DFT results

Formula & Symmetry & System & Theory & Remark & Result & experiment \\
\hline
Ag$_3$LiCl$_4$ & P-43m & - & GFN1-xTB (tight binding) & - & Voigt-Reuss-Hill Poisson ratio ν$_{VRH}$ 0.435; polycrystalline longitudinal sound velocity 3.340 km s⁻¹; polycrystalline transverse sound velocity 1.134 km s⁻¹; Debye temperature derived from elastic moduli 132.0 K & - \\
zinc-blende GaP & F-43m & - & DFT (PBE) & - & Voigt-Reuss-Hill Poisson ratio ν$_{VRH}$ 0.222; Vickers hardness H$_V$ from an empirical formula 7.736 GPa; polycrystalline longitudinal sound velocity 5.980 km s⁻¹; polycrystalline transverse sound velocity 3.574 km s⁻¹; Debye temperature derived from elastic moduli 427.9 K & Poisson's ratio 0.244 (isotropic average of measured elastic constants), nanoindentation hardness 11 GPa (Berkovich tip), longitudinal speed of sound 6.3 km/s, transverse speed of sound 3.75 km/s, Debye temperature 445 K (zincblende) \\
PtZrGe & F-43m & - & DFT (PBE) & - & Voigt-Reuss-Hill Poisson ratio ν$_{VRH}$ 0.318; polycrystalline longitudinal sound velocity 4.741 km s⁻¹; polycrystalline transverse sound velocity 2.448 km s⁻¹; Debye temperature derived from elastic moduli 301.1 K & - \\
cubic gallium nitride & - & - & PBEsol+D3 & - & Voigt-Reuss-Hill Poisson ratio ν$_{VRH}$ 0.265; Vickers hardness H$_V$ from an empirical formula 15.14 GPa; polycrystalline longitudinal sound velocity 7.166 km s⁻¹; polycrystalline transverse sound velocity 4.050 km s⁻¹; Debye temperature derived from elastic moduli 596.3 K & Knoop hardness 1830 kgf/mm² (zincblende); GaN (P63mc): Poisson's ratio 0.18 (single crystal, 298 K), longitudinal speed of sound 7.8 km/s (from the single-crystal elastic constants), transverse speed of sound 4.444 km/s (single crystal, average of measured single-crystal elastic constants), Debye temperature 600 K (298 K) \\
rock-salt strontium oxide & Fm-3m & - & DFT-LDA & - & Voigt-Reuss-Hill Poisson ratio ν$_{VRH}$ 0.245; polycrystalline longitudinal sound velocity 5.988 km s⁻¹; polycrystalline transverse sound velocity 3.480 km s⁻¹; Debye temperature derived from elastic moduli 452.8 K & Poisson's ratio 0.21 (cubic, polycrystal, 293 K), longitudinal speed of sound 5.761 km/s (240 K, Hill average of single-crystal elastic constants), transverse speed of sound 3.49 km/s (240 K, Hill average of single-crystal elastic constants), Debye temperature 446 K (rock salt, calorimetric, from very high temperature heat capacity) \\
NaCl-type barium sulfide & - & - & WC & - & Voigt-Reuss-Hill Poisson ratio ν$_{VRH}$ 0.261; polycrystalline longitudinal sound velocity 4.317 km s⁻¹; polycrystalline transverse sound velocity 2.457 km s⁻¹; Debye temperature derived from elastic moduli 256.0 K & - \\
rock-salt InN & Fm-3m & on the lattice of ScN & DFT (PBEsol) & - & Voigt-Reuss-Hill Poisson ratio ν$_{VRH}$ 0.295; polycrystalline longitudinal sound velocity 7.169 km s⁻¹; polycrystalline transverse sound velocity 3.866 km s⁻¹; Debye temperature derived from elastic moduli 574.6 K & unstrained InN (wurtzite, P63mc): Debye temperature 660 K (calorimetric, calorimetry) \\
PdIr$_3$ & Pm-3m & same cell size and shape as Ni$_3$Pd & r2SCAN meta-GGA & - & Voigt-Reuss-Hill Poisson ratio ν$_{VRH}$ 0.329; polycrystalline longitudinal sound velocity 7.117 km s⁻¹; polycrystalline transverse sound velocity 3.591 km s⁻¹; Debye temperature derived from elastic moduli 527.4 K & - \\
potassium hexachlorotellurate (K$_2$TeCl$_6$) & Fm-3m & - & DFT-LDA & - & Voigt-Reuss-Hill Poisson ratio ν$_{VRH}$ 0.314; polycrystalline longitudinal sound velocity 3.527 km s⁻¹; polycrystalline transverse sound velocity 1.838 km s⁻¹; Debye temperature derived from elastic moduli 207.4 K & - \\
manganese (Mn) & Fm-3m & - & DFT (PBEsol) & doubtful & Voigt-Reuss-Hill Poisson ratio ν$_{VRH}$ 0.300; polycrystalline longitudinal sound velocity 7.547 km s⁻¹ & Mn (I-43m): Poisson's ratio 0.24 (polycrystal, derived from measured elastic moduli); Mn (α, I-43m): longitudinal speed of sound 5560 m/s (293 K) \\
aluminum antimonide (AlSb) & - & same cell size and shape as GaSb & r2SCAN meta-GGA & - & Voigt-Reuss-Hill Poisson ratio ν$_{VRH}$ 0.275; polycrystalline longitudinal sound velocity 4.953 km s⁻¹; polycrystalline transverse sound velocity 2.760 km s⁻¹; Debye temperature derived from elastic moduli 298.3 K & unstrained AlSb (F-43m): longitudinal speed of sound 4.85 km/s (298 K), transverse speed of sound 2.84 km/s, Debye temperature 292 K; unstrained AlSb (zincblende, F-43m): Poisson's ratio 0.33 \\
PbAu$_2$ & Fd-3m & - & DFT (PBEsol) & - & Voigt-Reuss-Hill Poisson ratio ν$_{VRH}$ 0.395; polycrystalline longitudinal sound velocity 2.943 km s⁻¹; polycrystalline transverse sound velocity 1.226 km s⁻¹; Debye temperature derived from elastic moduli 149.8 K & PbAu2 (low-temperature primitive orthorhombic, Pbcn): Debye temperature 133 K (calorimetric, low-temperature heat capacity) \\
InCa & Pm-3m & - & DFT-LDA & - & Voigt-Reuss-Hill Poisson ratio ν$_{VRH}$ 0.261; polycrystalline longitudinal sound velocity 3.934 km s⁻¹; polycrystalline transverse sound velocity 2.237 km s⁻¹; Debye temperature derived from elastic moduli 249.9 K & - \\
silicon (Si) & - & P = 1.5 GPa & DFT-LDA & - & Voigt-Reuss-Hill Poisson ratio ν$_{VRH}$ 0.244; polycrystalline longitudinal sound velocity 8.848 km s⁻¹; polycrystalline transverse sound velocity 5.147 km s⁻¹; Debye temperature derived from elastic moduli 632.0 K & Si (Fd-3m) at ambient pressure: Poisson's ratio 0.22 (298 K), longitudinal speed of sound 8430 m/s, or 8.43 km/s, transverse speed of sound 5.34 km/s; Si (diamond, Fd-3m) at ambient pressure: Debye temperature 658 K (below 4 K) \\
rock-salt HfC & Fm-3m & - & DFT (PBEsol) & - & Voigt-Reuss-Hill Poisson ratio ν$_{VRH}$ 0.197; polycrystalline longitudinal sound velocity 6.293 km s⁻¹; polycrystalline transverse sound velocity 3.867 km s⁻¹; Debye temperature derived from elastic moduli 551.1 K & Poisson's ratio 0.18 (cubic), Debye temperature 461 K (NaCl type, 298 K, diffraction, X-ray Debye-Waller factors) \\
GaCoMnNb & F-43m & - & DFT (PBEsol) & - & Voigt-Reuss-Hill Poisson ratio ν$_{VRH}$ 0.297; polycrystalline longitudinal sound velocity 6.366 km s⁻¹; polycrystalline transverse sound velocity 3.422 km s⁻¹; Debye temperature derived from elastic moduli 488.1 K & - \\
SrMgFeH6 & F-43m & - & DFT (PBEsol) & - & Voigt-Reuss-Hill Poisson ratio ν$_{VRH}$ 0.342; polycrystalline longitudinal sound velocity 5.179 km s⁻¹; polycrystalline transverse sound velocity 2.536 km s⁻¹; Debye temperature derived from elastic moduli 405.8 K & - \\
B2 RhAl & - & same cell size and shape as MnRh & r²SCAN+rVV10 & - & Voigt-Reuss-Hill Poisson ratio ν$_{VRH}$ 0.280; polycrystalline longitudinal sound velocity 6.205 km s⁻¹; polycrystalline transverse sound velocity 3.429 km s⁻¹; Debye temperature derived from elastic moduli 475.1 K & - \\
calcium titanate (CaTiO$_3$) & Pm-3m & same cell size and shape as PbTiO$_3$ & DFT (PBE) & - & Voigt-Reuss-Hill Poisson ratio ν$_{VRH}$ 0.229; polycrystalline longitudinal sound velocity 8.297 km s⁻¹; polycrystalline transverse sound velocity 4.921 km s⁻¹; Debye temperature derived from elastic moduli 699.1 K & CaTiO3 (perovskite, Pnma): longitudinal speed of sound 8.84 km/s (isotropic aggregate value), transverse speed of sound 5.07 km/s (isotropic aggregate value); unstrained CaTiO3 (Pnma): Debye temperature 750 K (calorimetric, from low-temperature heat capacity); unstrained CaTiO3 (perovskite, Pnma): Poisson's ratio 0.25 \\
diamond-cubic Ge & Fd-3m & - & DFT (PBEsol) & - & Voigt-Reuss-Hill Poisson ratio ν$_{VRH}$ 0.218; Vickers hardness H$_V$ from an empirical formula 7.172 GPa; polycrystalline longitudinal sound velocity 5.013 km s⁻¹; polycrystalline transverse sound velocity 3.009 km s⁻¹; Debye temperature derived from elastic moduli 348.5 K & Poisson's ratio 0.26 (296 K), Knoop hardness 7.65 GPa, longitudinal speed of sound 5400 m/s (low frequency), transverse speed of sound 3.207 km/s (cubic, 0 K), Debye temperature 370 K (diamond) \\
In$_3$Mg & Pm-3m & - & DFT (PBEsol) & - & Voigt-Reuss-Hill Poisson ratio ν$_{VRH}$ 0.404; polycrystalline longitudinal sound velocity 3.050 km s⁻¹; polycrystalline transverse sound velocity 1.222 km s⁻¹; Debye temperature derived from elastic moduli 143.8 K & - \\
cubic germanium telluride & - & - & DFT (PBEsol) & - & Voigt-Reuss-Hill Poisson ratio ν$_{VRH}$ 0.180; polycrystalline longitudinal sound velocity 4.266 km s⁻¹; polycrystalline transverse sound velocity 2.666 km s⁻¹; Debye temperature derived from elastic moduli 296.2 K & GeTe (R3m): Poisson's ratio 0.27 (resonant ultrasound spectroscopy at room temperature), longitudinal speed of sound 3.3 km/s (polycrystal, resonant ultrasound spectroscopy), Debye temperature 166 K (calorimetric, from liquid-helium-range heat capacity); GeTe (rhombohedral, R3m): transverse speed of sound 1.959 km/s (ceramic, 300 K, ultrasonic flaw detector) \\
strontium hafnate (SrHfO$_3$) & Pm-3m & same cell size and shape as SrRuO$_3$ & DFT (PBEsol) & - & Voigt-Reuss-Hill Poisson ratio ν$_{VRH}$ 0.300; polycrystalline longitudinal sound velocity 7.578 km s⁻¹; polycrystalline transverse sound velocity 4.047 km s⁻¹; Debye temperature derived from elastic moduli 588.6 K & unstrained SrHfO3 (orthorhombic perovskite, Pnma): longitudinal speed of sound 6118 m/s (ceramic, 298 K, 91% dense, ultrasonic pulse-echo), transverse speed of sound 3531 m/s (ceramic, 298 K, 91% dense, ultrasonic pulse-echo), Debye temperature 490 K (ceramic, from elastic constants, 91% dense, ultrasonic pulse-echo) \\
YP & Fm-3m & - & AM05 & - & Voigt-Reuss-Hill Poisson ratio ν$_{VRH}$ 0.219; polycrystalline longitudinal sound velocity 6.196 km s⁻¹; polycrystalline transverse sound velocity 3.716 km s⁻¹; Debye temperature derived from elastic moduli 436.6 K & - \\
zinc-blende tin carbide & - & - & DFT (PBEsol) & - & Voigt-Reuss-Hill Poisson ratio ν$_{VRH}$ 0.232; Vickers hardness H$_V$ from an empirical formula 13.26 GPa; polycrystalline longitudinal sound velocity 6.077 km s⁻¹; polycrystalline transverse sound velocity 3.592 km s⁻¹; Debye temperature derived from elastic moduli 470.7 K & - \\
LiZnP & F-43m & - & rSCAN & - & Voigt-Reuss-Hill Poisson ratio ν$_{VRH}$ 0.180; polycrystalline longitudinal sound velocity 6.316 km s⁻¹; polycrystalline transverse sound velocity 3.944 km s⁻¹; Debye temperature derived from elastic moduli 519.2 K & - \\
AuCu3-type YIn3 & Pm-3m & - & r2SCAN meta-GGA & - & Voigt-Reuss-Hill Poisson ratio ν$_{VRH}$ 0.296; polycrystalline longitudinal sound velocity 3.662 km s⁻¹; polycrystalline transverse sound velocity 1.970 km s⁻¹; Debye temperature derived from elastic moduli 225.2 K & - \\
Hf3TiN4 & Pm-3m & - & r2SCAN meta-GGA & - & Voigt-Reuss-Hill Poisson ratio ν$_{VRH}$ 0.243; polycrystalline longitudinal sound velocity 6.654 km s⁻¹; polycrystalline transverse sound velocity 3.876 km s⁻¹; Debye temperature derived from elastic moduli 574.1 K & - \\
L12 CdPt$_3$ & - & - & r2SCAN meta-GGA & - & Voigt-Reuss-Hill Poisson ratio ν$_{VRH}$ 0.374; polycrystalline longitudinal sound velocity 4.005 km s⁻¹; polycrystalline transverse sound velocity 1.794 km s⁻¹; Debye temperature derived from elastic moduli 238.4 K & - \\
ZnCd$_3$S$_4$ & P-43m & - & DFT (PBEsol) & - & Voigt-Reuss-Hill Poisson ratio ν$_{VRH}$ 0.356; polycrystalline longitudinal sound velocity 4.453 km s⁻¹; polycrystalline transverse sound velocity 2.104 km s⁻¹; Debye temperature derived from elastic moduli 246.8 K & - \\
ReO3-type tungsten trioxide & - & - & DFT (PBE) & - & Voigt-Reuss-Hill Poisson ratio ν$_{VRH}$ 0.269; polycrystalline longitudinal sound velocity 7.652 km s⁻¹; polycrystalline transverse sound velocity 4.299 km s⁻¹; Debye temperature derived from elastic moduli 590.9 K & WO3 (phase not stated): Debye temperature 380 K (1 to 55 K, calorimetric, heat capacity) \\
LaIn3 & Pm-3m & - & vdW-DF-cx & - & Voigt-Reuss-Hill Poisson ratio ν$_{VRH}$ 0.262; polycrystalline longitudinal sound velocity 3.637 km s⁻¹; polycrystalline transverse sound velocity 2.065 km s⁻¹; Debye temperature derived from elastic moduli 230.0 K & Debye temperature 194 K (calorimetric, specific heat at 1.5-4.2 K) \\